Calculated properties

LDA run on orthorhombic Sc2ZrN3 (Immm), -0.5% uniaxial strain parallel to [010] finished: cell volume per atom = 11 Å^3/atom
HSE06 run on rhombohedral ordered In0.8Al0.2P0.2Sb0.8 (R3m) finished: cell volume per atom = 32 Å^3/atom
HSE06 run on tetragonal BaCa4Zn (P4/mmm) finished: cell volume per atom = 41 Å^3/atom
LDA run on rhombohedral Pb3SnS2Se2 (R-3m) finished: cell volume per atom = 25 Å^3/atom
SevenNet-l3i5 (machine-learned potential) run on orthorhombic TaMo2N (Cmmm) finished: cell volume per atom = 14 Å^3/atom
MACE-MPA-0 (machine-learned potential) run on MgSiO3 (Ibam) finished: cell volume per atom = 14 Å^3/atom [experiment: MgSiO3 (Pbca): volume 10.41 Å³/atom (diffraction)]
optB88-vdW run on tetragonal ordered MgSe0.4Te0.6 (I-4m2), +1.6% uniaxial strain parallel to [001] finished: cell volume per atom = 31 Å^3/atom
HSE06 run on rhombohedral Cd3BeS2Se2 (R3m) finished: cell volume per atom = 24 Å^3/atom
r2SCAN run on hexagonal Hf4C2SbTe (P-6m2) finished: cell volume per atom = 17 Å^3/atom
PBEsol run on orthorhombic Ca2PdNiZn (Imm2), under an applied pressure of 5 GPa finished: cell volume per atom = 18 Å^3/atom
PBEsol run on orthorhombic Ti3Ir2CuGa2Al (Amm2) finished: cell volume per atom = 15 Å^3/atom
MACE-MPA-0+D3(BJ) (machine-learned potential) run on orthorhombic SbAsOS2 (Cmc21) finished: cell volume per atom = 20 Å^3/atom
PBEsol run on hexagonal BaPdIn (P-6m2) finished: cell volume per atom = 29 Å^3/atom
vdW-DF-cx run on hexagonal NaLuO2 (P63/mmc) finished: cell volume per atom = 13 Å^3/atom
SevenNet-l3i5+D3(BJ) (machine-learned potential) run on trigonal ZrVBr6 (P-31m), under an applied pressure of 3 GPa finished: cell volume per atom = 26 Å^3/atom
HSE06 run on monoclinic ordered ZnMnS1.5Te0.5 (Pm) finished: cell volume per atom = 23 Å^3/atom
r2SCAN run on monoclinic Au2HgSiS3Te (Cm), under biaxial strain of +2.25% in the (001) plane finished: cell volume per atom = 26 Å^3/atom
mBEEF run on orthorhombic perovskite lanthanum indium oxide, -2.25% uniaxial strain parallel to [100] finished: cell volume per atom = 14 Å^3/atom [experiment: unstrained LaInO3 (Pnma): volume 13.97 Å³/atom (295 K, diffraction)]
PET-OMAD-S (machine-learned potential) run on tetragonal SrAuCuSi2 (I-4m2), -1.6% uniaxial strain parallel to [001] finished: cell volume per atom = 18 Å^3/atom
HISS run on tetragonal Sc2GaSi2 (P4/mbm) finished: cell volume per atom = 17 Å^3/atom
PBEsol run on InN (indium mononitride) finished: cell volume per atom = 16 Å^3/atom [experiment: volume 15.39 Å³/atom (diffraction)]
r²SCAN+rVV10 run on monoclinic ordered WTe0.25Se1.75 (Cm) finished: cell volume per atom = 21 Å^3/atom
CHGNet 0.3.0+D3(BJ) (machine-learned potential) run on triclinic ordered NbOI0.5Br1.5 (P1), +2% uniaxial strain parallel to [010] finished: cell volume per atom = 24 Å^3/atom
MACE-MPA-0 (machine-learned potential) run on WB2 (R-3m) finished: cell volume per atom = 9 Å^3/atom [experiment: WB2 (P6/mmm): volume 8.03 Å³/atom (diffraction)]
r²SCAN+rVV10 run on tetragonal BaSrCu (I4mm) finished: cell volume per atom = 37 Å^3/atom
PBEsol run on orthorhombic W2Co (Cmmm) finished: cell volume per atom = 14 Å^3/atom
r2SCAN run on rhombohedral ordered In0.75Ga0.25N (R-3m) finished: cell volume per atom = 12 Å^3/atom
PBEsol run on trigonal ordered Mg0.5Hg0.5Se0.75Te0.25 (P3m1), under biaxial strain of +1% in the (0001) plane finished: cell volume per atom = 29 Å^3/atom
WC run on AlB2-type zirconium boride (P6/mmm) finished: cell volume per atom = 10 Å^3/atom [experiment: volume 10.18 Å³/atom (diffraction)]
PBEsol run on LiRhSe2 (P-3m1) finished: cell volume per atom = 17 Å^3/atom
PET-MAD-S 1.6 (machine-learned potential) run on monoclinic ordered In0.5GaAl0.5NAs (Pm) finished: cell volume per atom = 17 Å^3/atom
PET-MAD-S 1.6 (machine-learned potential) run on RbKZn2F6 (Fm-3m) finished: cell volume per atom = 14 Å^3/atom